Within AM05, trigonal Sn4CuInNi2 in P-3m1, #164 (remark: doubtful: it includes the strain energy of another functional's geometry) is found to have an energy of formation of -0.2 eV per atom.
rhombohedral Sc5SeP4 in R-3m, #166 was studied in MACE-MPA-0 (machine-learned potential), where its shear modulus (Hill average) equals 68.00 GPa, its Young's modulus (Hill average) equals 162.4 GPa, its elastic constant C11 equals 177.0 GPa, its elastic constant C12 equals 38.87 GPa, its elastic constant C13 equals 51.17 GPa and its elastic constant C33 equals 159.2 GPa.
trigonal diarsenic triselenide (As2Se3) in P-3m1, #164 was studied in r2SCAN+D3(BJ), where its energy of formation equals -0.1 eV per atom. Measurements on As2Se3 (monoclinic, P21/c) find a formation enthalpy of -102.5 kJ/mol (298.15 K).
Within DFT-r2SCAN, Ga2Al3O8 in C2/m (-0.5% uniaxial strain along [100]) is found to have a volume of 10 Å³ per atom.
orthorhombic Cd2Li2TlRbTe4 in C222, #21 was studied in DFT-HSE06, where its calculated band gap equals 2.2 eV.
hexagonal Ir3Ta3Ge2Si in P-62m, #189 was studied in PET-OMat-S (machine-learned potential), where its bulk modulus equals 238 GPa.
Within LDA+U, 2H delafossite copper(I) chromite (spins parallel) is found to have a net moment of 0.8 μB per atom.
Within r2SCAN+D4+SOC, cubic krypton (Kr) in Fm-3m, #225 is found to have a calculated smallest direct gap of 7.815 eV. In the lab, Kr (solid, Fm-3m) shows a band gap of 11.7 eV (from Wannier series limit, n=2 and 3 lines, optical exciton series).
Within DFT-PBEsol, CaMgAl2O5 in Cm is found to have a volume of 11 Å³ per atom.
Within DFT-PBEsol, BeHg3S4 in I-42m is found to have a bulk modulus of 68 GPa.
Within PBE0-1/3, monoclinic C4H7BrINTe2 in Cc, #9 is found to have a calculated band gap of 4.0 eV.
Within DFT-r2SCAN, VPtAl in P63/mmc (spins alternating (10-10) planes) is found to have a volume of 15 Å³ per atom.
Within DFT-r2SCAN, rhombohedral lanthanum iron oxide (-2% uniaxial strain along [11-20]) is found to have a volume of 12 Å³ per atom. In experiments on unstrained LaFeO3 (Pnma), the volume is 12.11 Å³/atom (diffraction).
Zn5Ir6Al in Immm (+2% uniaxial strain along [100], other dimensions held) was studied in SevenNet-0 (machine-learned potential), where its energy relative to the unstrained cell equals 5.030 meV/atom and its uniaxial stress, positive in tension equals 5.626 GPa.
CaAg2SnS4 in I222 was studied in PET-OMAD-S (machine-learned potential) (remark: doubtful: it relaxed to a cell whose proportions differ from the given one's by over 8%), where its energy of formation equals -0.7 eV per atom.
trigonal Cd2SnPb3Te6 in P3m1, #156 was studied in DFT-r2SCAN, where its volume equals 32 Å³ per atom.
tetragonal Ni2Pt5Fe2Si in P4/mmm, #123 was studied in DFT-HSE06, where its calculated band gap equals 0.0 eV.
triclinic Mg4SiGe3P2As6 in P1, #1 (+1.5% uniaxial strain along [001], other dimensions held) was studied in DFT-r2SCAN (remark: doubtful), where its mean electron mass equals 0.18 electron masses.
Within DFT-HSE06, monoclinic Ga2ZnCu2S5 in Cm, #8 (+2.4% biaxial strain in the (010) plane) is found to have a calculated smallest direct gap of 1.572 eV.
Within BEEF-vdW, TiIrO4 in I41md is found to have a density of states within about 0.4 eV of the Fermi level of 0.432 states/eV per atom.
rhombohedral NbZr4CN4 in R3m, #160 was studied in BEEF-vdW (remark: doubtful: it includes the strain energy of another functional's geometry), where its energy of formation equals -1.4 eV per atom.
Within PET-MAD-S 1.6 (machine-learned potential), trigonal In2ZnPt2 in P-3m1, #164 (at 8 GPa) is found to have an elastic constant C44 of 67.92 GPa, a Poisson's ratio (Hill average) of 0.354, a longitudinal speed of sound in a polycrystal of 4.275 km/s, a transverse speed of sound in a polycrystal of 2.030 km/s and an elastic Debye temperature of 261.9 K.
trigonal Zn5MgSe2Te4 in P3m1, #156 was studied in DFT-HSE06, where its calculated band gap equals 1.7 eV.
Within DFT (LDA), δ′-Ti2N in I41/amd is found to have an energy of formation of -1.6 eV per atom. As measured, Ti2N (P42/mnm) has a formation enthalpy of -397.4 kJ/mol (handbook value quoted as experimental).